BaSrTe2 in R-3m (+3% [11-20] uniaxial strain, lateral dimensions fixed) was studied in RS-DDH, where its calculated lowest direct band-gap energy E_dir equals 3.295 eV.
Ca2Al4SeS7 in Pm was studied in DFT-PBEsol, where its orientationally averaged effective hole mass (harmonic average) equals 0.720 m0, its G_Hill equals 25.01 GPa, its Hill Young's modulus E_H equals 62.90 GPa, its highest Gamma-point phonon wavenumber of the calculated cell equals 507.6 cm^-1, its mixing energy relative to CaAl2Se4 and CaAl2S4 in the Cccm structure equals 4.575 meV atom⁻¹ and its Voigt-Reuss-Hill Poisson ratio ν_VRH equals 0.257.
La2AgMg in Amm2 (fixed Sr2AgMg cell) was studied in MS-PBEl, where its calculated band gap E_g equals 0.00 eV.
Within DFT-r2SCAN, Ba3Lu4O9 in R3 (-2.4% biaxial strain parallel to (10-10)) is found to have a static relative permittivity of 21.3.
InMnGaF6 in P312 (+3% biaxial strain parallel to (0001)) was studied in DFT-r2SCAN, where its largest on-site spin moment equals 4.467 Bohr magnetons, its E_strain equals 8.303 meV atom⁻¹ and its direction-averaged in-plane stress σ_ip (positive for tension) equals 2.719 GPa.
CaGaN in P4/mmm was studied in r²SCAN-L, where its V/N equals 16.4 Å³ per atom. Experiment gives CaGaN (P4/nmm) a volume of 16.05 Å³/atom (diffraction).
RbLiGa2S4 in I-4 was studied in DFT-r2SCAN, where its crystallographic density D_x equals 3.142 g cm⁻³, its average nearest-neighbour interatomic distance equals 2.440 angstrom, its cell parameter a equals 6.537 angstrom, its unit cell dimension c equals 8.908 angstrom and its mean bond length between the Rb site and its 4 nearest neighbours equals 3.096 angstrom.
Ruddlesden-Popper Sr3Fe2O6 (applied [001]–[110] shear of +3%) was studied in rigid-ion Morse (force field) (remark: not the ground state; without LO-TO splitting), where its highest Γ-point phonon frequency equals 644 cm^-1.
BeCd2ZnSe4 in R3m was studied in DFT-PBEsol (remark: without LO-TO splitting), where its highest Γ-point phonon frequency equals 524 cm^-1.
Within EAM (force field), Ag9Au in P4/mmm is found to have a minimum optical phonon frequency ω_min at the Γ point (imaginary modes negative) of 30.68 cm^-1.
Within PET-MAD-S 1.6 (machine-learned potential), HfW2VC4 in P4/mmm is found to have a V/N of 10.5 Å³ per atom.
Within r²SCAN+D3(BJ), CNH6F in R3m (+0.5% biaxial strain parallel to (0001)) (remark: without LO-TO splitting) is found to have a highest Γ-point phonon frequency of 3137 cm^-1.
Ba2CN2Br2 in C2/m was studied in DFT-HSE06, where its V/N equals 27.0 Å³ per atom.
AlB2-type NbB2 in P6/mmm (-1.6% biaxial strain in the (10-10) plane) was studied in DFT-PBEsol, where its minimum optical phonon frequency ω_min at the Γ point (imaginary modes negative) equals 440.5 cm^-1.
Hf3Pt2SSe9 in P3m1 was studied in rVV10 (remark: doubtful: the gap is so narrow that the bands may be crossed or inverted), where its calculated band gap E_g equals 0.12 eV.
Within r²SCAN+D3(BJ), HgNO2 in P21/c is found to have a V/N of 16.6 Å³ per atom.
HfSe2 in Pca21 was studied in DFT-HSE06, where its ΔH_f equals -1.33 eV/atom.
Ba2AlTaO6 in Fm-3m was studied in evGW0@PBEsol, where its calculated lowest direct band-gap energy E_dir equals 5.550 eV.
BeHgZnSe3 in Imm2 was studied in DFT-PBEsol, where its transverse sound velocity v_t of the polycrystalline aggregate equals 2.044 km/s and its Debye temperature (elastic) equals 242.0 K.
AlGa3S6 in P1 was studied in DFT-r2SCAN, where its static relative permittivity equals 8.9.
Within PET-OMAD-S+D3(BJ) (machine-learned potential), Al2S2Se in Imm2 (remark: without LO-TO splitting) is found to have a highest Γ-point phonon frequency of 451 cm^-1.
Within DFT-PBEsol, orthorhombic Cu2ZnSiS4 (+1.5% biaxial strain parallel to (001)) is found to have a minimum optical phonon frequency ω_min at the Γ point (imaginary modes negative) of 63.25 cm^-1.
Within HISS, SrAu2Ga in C2/m (fixed SrCu2Ga cell) is found to have a minimum optical phonon frequency ω_min at the Γ point (imaginary modes negative) of 76.06 cm^-1.
Within DFT-PBEsol, BaRh2GaAs in I4mm is found to have a DOS near E_F (about ±0.2 eV) of 0.303 states/eV per atom, a G_Hill of 44.45 GPa, a Hill Young's modulus E_H of 110.5 GPa, a C11 of 157.6 GPa, a C12 of 64.73 GPa and a C13 of 50.34 GPa.